First-principles data

## Mn4Ta2O9 (space group P-3c1)
r2SCAN+U results
net magnetic moment μ: 0.00 μ_B/atom

## As2 Hf1 Mg1 (space group I4₁/amd, No. 141)
DFT (r2SCAN) results
net magnetic moment μ: 0.00 μ_B/atom

## Cl14 Cs1 Ni7 Si7 Y14 (space group P6̄, No. 174)
r2SCAN+rVV10 results
net magnetic moment μ: 0.00 μ_B/atom

## MgZnMoO5 (space group C2/m)
DFT (r2SCAN) results
net magnetic moment μ: 0.00 μ_B/atom

## Zr3SiB5 (space group P-3m1)
DFT (r2SCAN) results
net magnetic moment μ: 0.00 μ_B/atom

## Ge1 Mn1 (space group P6₃/mmc, No. 194)
DFT (r2SCAN) results
net magnetic moment μ: 1.53 μ_B/atom
experimental value: Ge1 Mn1 (cubic B20 (FeSi type), P213): saturation moment per atom 1 μB (ceramic, high-field magnetisation)

## scheelite-type LuVO₄
hybrid DFT (HSE06) results
net magnetic moment μ: 0.00 μ_B/atom

## Co2 Ga1 Ho1 (space group Pmma, No. 51)
DFT (r2SCAN) results
remark: 4f moments left out; the magnetic order is undecided
net magnetic moment μ: 0.00 μ_B/atom